Simulation summary

* PdNi2InSb (space group P3m1), at 7.5 GPa: MACE-MPA-0 (machine-learned potential) volume per atom 15.9 Å³ per atom
* ordered Sn₀.₃₇₅Si₀.₁₂₅Ge₀.₅ (space group Cm, No. 8): SCAN DOS within ~0.2 eV of EF 0.087 states/eV per atom
* Al₄P₂AsSb (space group R3m, No. 160), +3% biaxial strain in the (0001) plane: hybrid DFT (HSE06) theoretical energy gap 1.22 eV
* CrSe2 (space group R-3m): r2SCAN+rVV10 lowest ω_opt(Γ) (< 0 if imaginary) 142.3 1/cm
* C40 TiSi₂: hybrid DFT (HSE06) theoretical energy gap 0.00 eV; vs experimental value: TiSi2 (Fddd): band gap 0 eV (a metal, no gap)
* La2YScO6 (space group P1): hybrid DFT (HSE06) theoretical direct band gap 5.839 eV
* Cs₂Li₂SSe (space group P4mm, No. 99): PET-OMat-S (machine-learned potential) Hill-averaged shear modulus GH 11.16 GPa, Young's modulus (Voigt–Reuss–Hill average) 27.43 GPa, C11 35.70 GPa, C12 12.37 GPa, C13 11.57 GPa, C33 18.08 GPa
* La-Pt-Au compound La₂PtAu (space group P4/mmm, No. 123): DFT (r2SCAN) polarization-averaged intraband plasma energy 5.638 eV, basal-plane Drude plasma energy ħω_p 5.710 eV, intraband plasma frequency ωp (E ∥ c) 5.491 eV, ⟨ρλ⟩ (orientational average) 9.335 10⁻¹⁶ Ω m², basal-plane resistivity scaling figure of merit (ρ0λ) 8.997 10⁻¹⁶ Ω m², ρ0λ along c 10.10 10⁻¹⁶ Ω m²